Simulation summary

| Compound | Space group | Method | Remark | Volume [Å³ per atom] | lab value |
|---|---|---|---|---|---|
| SrMg5Te6 | C2/m | DFT-HSE06 | - | 27.9 | - |
| WMo | Amm2, No. 38 | EAM (force field) | - | 15.9 | - |
| Y6Lu2O | Fm-3m | SevenNet-l3i5 (machine-learned potential) | - | 28.0 | - |
| MgCu2In | Fm-3m | PET-OMat-S (machine-learned potential) | - | 16.0 | - |
| Au4In3Sb | Pmm2 | DFT-r2SCAN | - | 21.5 | - |
| Y6GeTe3Se2 | C2/m | DFT-PBEsol | - | 25.9 | - |
| cubic BaSnO₃ | - | PET-OMat-S (machine-learned potential) | - | 14.7 | volume 13.87 Å³/atom (diffraction) |
| VZn₃Pt₅ | Imm2, No. 44 | r2SCAN+rVV10 | doubtful: the cells may be in different spin or electronic states, so their differences needn't come from the stated change | 14.3 | - |